First-principles data

## IrTi in Cmcm
PET-OMat-S (machine-learned potential) results
isotropic shear modulus μ (Hill approximation): 77.61 GPa
modulus of elasticity (Hill average): 207.9 GPa
ν<sub>H</sub>: 0.340
v<sub>L</sub> (polycrystal): 4.917 km s⁻¹
transverse sound velocity v<sub>t</sub> of the polycrystalline aggregate: 2.423 km s⁻¹
Debye temperature from elastic constants: 327.8 K

## GaMoZrHf in P4mm
SevenNet-0 (machine-learned potential) results
isotropic shear modulus μ (Hill approximation): 22.96 GPa
modulus of elasticity (Hill average): 65.14 GPa
elastic tensor component C<sub>11</sub>: 176.6 GPa
elastic tensor component C<sub>12</sub>: 137.2 GPa
elastic tensor component C<sub>13</sub>: 127.2 GPa
elastic tensor component C<sub>33</sub>: 126.7 GPa

## Rh<sub>3</sub>MgB in P6<sub>3</sub>/mmc
PET-OMAD-S (machine-learned potential) results
isotropic shear modulus μ (Hill approximation): 72.87 GPa
modulus of elasticity (Hill average): 192.7 GPa
elastic tensor component C<sub>11</sub>: 312.8 GPa
elastic tensor component C<sub>12</sub>: 146.0 GPa
elastic tensor component C<sub>13</sub>: 120.3 GPa
elastic tensor component C<sub>33</sub>: 247.3 GPa

## Ba2MgAu in P4/mmm
PET-MAD-S 1.6 (machine-learned potential) results
isotropic shear modulus μ (Hill approximation): 11.76 GPa
modulus of elasticity (Hill average): 30.26 GPa
elastic tensor component C<sub>11</sub>: 39.55 GPa
elastic tensor component C<sub>12</sub>: 13.80 GPa
elastic tensor component C<sub>13</sub>: 19.21 GPa
elastic tensor component C<sub>33</sub>: 29.88 GPa

## Lu<sub>2</sub>NS in R3m
PET-OMat-S (machine-learned potential) results
isotropic shear modulus μ (Hill approximation): 80.24 GPa
modulus of elasticity (Hill average): 195.6 GPa
elastic tensor component C<sub>11</sub>: 219.6 GPa
elastic tensor component C<sub>12</sub>: 58.42 GPa
elastic tensor component C<sub>13</sub>: 61.51 GPa
elastic tensor component C<sub>33</sub>: 243.6 GPa

## GaCdSbTe in R3m
optB88-vdW results
isotropic shear modulus μ (Hill approximation): 18.15 GPa
modulus of elasticity (Hill average): 46.99 GPa
elastic tensor component C<sub>11</sub>: 63.86 GPa
elastic tensor component C<sub>12</sub>: 24.29 GPa
elastic tensor component C<sub>13</sub>: 23.01 GPa
elastic tensor component C<sub>33</sub>: 75.48 GPa

## Sr<sub>4</sub>TeSe<sub>3</sub> in R-3m
PET-OMat-S+D3(BJ) (machine-learned potential) results
isotropic shear modulus μ (Hill approximation): 26.89 GPa
modulus of elasticity (Hill average): 66.44 GPa
elastic tensor component C<sub>11</sub>: 74.51 GPa
elastic tensor component C<sub>12</sub>: 20.54 GPa
elastic tensor component C<sub>13</sub>: 29.59 GPa
elastic tensor component C<sub>33</sub>: 68.25 GPa

## clausthalite (lead monoselenide)
PET-OMAD-S (machine-learned potential) results
isotropic shear modulus μ (Hill approximation): 21.63 GPa
modulus of elasticity (Hill average): 56.37 GPa
elastic tensor component C<sub>11</sub>: 123.6 GPa
elastic tensor component C<sub>12</sub>: 9.79 GPa
elastic tensor component C<sub>44</sub>: 9.78 GPa
ν<sub>H</sub>: 0.303
measured: shear modulus 26.2 GPa (isotropic average of measured elastic constants), Young's modulus 64.3 GPa (polycrystal, PECS sintered, resonant ultrasound spectroscopy), C11 123.7 GPa (rock salt, 298 K), C12 19.8 GPa (rock salt, 195.8 K), C44 16.42 GPa (rock salt, 195.8 K), Poisson's ratio 0.28

## CdNaP in F-43m
GGA-PBEsol results
isotropic shear modulus μ (Hill approximation): 30.08 GPa
modulus of elasticity (Hill average): 75.40 GPa
elastic tensor component C<sub>11</sub>: 96.88 GPa
elastic tensor component C<sub>12</sub>: 28.01 GPa
elastic tensor component C<sub>44</sub>: 27.48 GPa
ν<sub>H</sub>: 0.253

## AlB<sub>2</sub>N<sub>2</sub>P in I-4m2
PET-OMAD-S+D3(BJ) (machine-learned potential) results
isotropic shear modulus μ (Hill approximation): 162.0 GPa
modulus of elasticity (Hill average): 386.6 GPa
elastic tensor component C<sub>11</sub>: 435.3 GPa
elastic tensor component C<sub>12</sub>: 39.10 GPa
elastic tensor component C<sub>13</sub>: 136.8 GPa
elastic tensor component C<sub>33</sub>: 400.9 GPa

## AlGaPdRu in F-43m
MACE-MPA-0 (machine-learned potential) results
isotropic shear modulus μ (Hill approximation): 69.67 GPa
modulus of elasticity (Hill average): 186.5 GPa
elastic tensor component C<sub>11</sub>: 260.7 GPa
elastic tensor component C<sub>12</sub>: 158.6 GPa
elastic tensor component C<sub>44</sub>: 85.78 GPa
ν<sub>H</sub>: 0.339

## SnAg<sub>2</sub>Au<sub>2</sub>Sb in I4mm
SevenNet-l3i5 (machine-learned potential) results
isotropic shear modulus μ (Hill approximation): 15.35 GPa
modulus of elasticity (Hill average): 43.56 GPa
elastic tensor component C<sub>11</sub>: 107.8 GPa
elastic tensor component C<sub>12</sub>: 84.54 GPa
elastic tensor component C<sub>13</sub>: 77.29 GPa
elastic tensor component C<sub>33</sub>: 112.3 GPa